Simulation summary

HSE06 predicts that NaC2N2Br (C2/m) has a calculated smallest direct gap of 6.477 eV. revPBE0 gives KAlSi (P63/mmc) a calculated smallest direct gap of 1.993 eV. RS-DDH predicts that K2CdSnS4 (C2) (+0.8% uniaxial strain along [010]) has a calculated smallest direct gap of 3.584 eV. HSE06+D3(BJ) predicts that Hf3Zr2S6Se4 (P3m1) (at 0.5 GPa) has a calculated smallest direct gap of 1.377 eV. PBEsol predicts that MgSc2O4 (Cmcm) has a calculated smallest direct gap of 3.165 eV. HSE06+D3(BJ) gives InGa7Se6S2 (P3m1) (+2% uniaxial strain along [11-20], other dimensions held) a calculated smallest direct gap of 1.551 eV, an energy relative to the unstrained cell of 2.958 meV/atom and a uniaxial stress, positive in tension of 1.989 GPa. LDA predicts that SnGe3S4 (Pm) (-2.4% biaxial strain in the (001) plane) has a calculated smallest direct gap of 0.630 eV. When Ge0.75Sn0.25S (Pnma) is measured, the smallest direct gap is 1.43 eV (nanostructure, diffuse reflectance). LDA gives ordered MgBr0.5I1.5 (Pm) (+1.5% uniaxial strain along [010]) a calculated smallest direct gap of 3.339 eV.